crystal  space group  system  method  remark  theoretical band gap [eV]  measured
GeO2  I41/amd  -  r2SCAN  -  3.2  GeO2 (rutile, P42/mnm): band gap 4.6 eV
Pt2Mo-type MoNi$_2$  Immm, No. 71  -4.5% equibiaxial strain in (001)  WC  -  0.0  -
CaZn3O4  P-4m2  -  HSE06  -  2.7  -
MoPt2  Immm  +1.6% biaxial strain in the (100) plane, other dimensions held  HSE06  -  0.0  -
Cu1 Se2 Y1  C2/m, No. 12  in the ScCuSe$_2$ lattice  MS1  -  0.9  -
anticotunnite lithium oxide  -  -  PBE0  -  8.2  Li2O (Fm-3m): band gap 8.0 eV
Mg1 Zn1 Zr1  P4/nmm, No. 129  +1.2% equibiaxial strain in (001)  HSE12s  -  0.0  -
PtSnSb  Pmn21  -  PBEsol  -  0.0  -
Ag2 B1  Pnnm, No. 58  -  HSE06  doubtful: it relaxed to a cell whose proportions differ from the given one's by over 8%  0.0  -
As4 In4 Mg1 Se1  R3m, No. 160  -  HSE06  -  0.5  -
Na1 Sc1 Te2  P$\bar{4}$2$_1$m, No. 113  in the ScAgTe$_2$ lattice  evGW@r2SCAN  -  2.0  unstrained Na1 Sc1 Te2 (R-3m): band gap 1.2 eV (powder, optical absorption)
Cd2Zn3SSe4  R3m  -4.5% biaxial strain in the (11-20) plane, other dimensions held  HISS  -  2.5  -
Be1 Se1 Te4 Zn4  R3m, No. 160  -  r2SCAN  -  1.4  -
Al1 Ga1 N2  P3m1, No. 156  -  MS2  -  3.1  -
Mo1 Si2 Ta2  P4/mbm, No. 127  -  PBEsol  -  0.0  -
Ba2 Sb1  I4/mmm, No. 139  -1.5% uniaxial deformation along [110], cell otherwise fixed  HSE03  -  0.0  -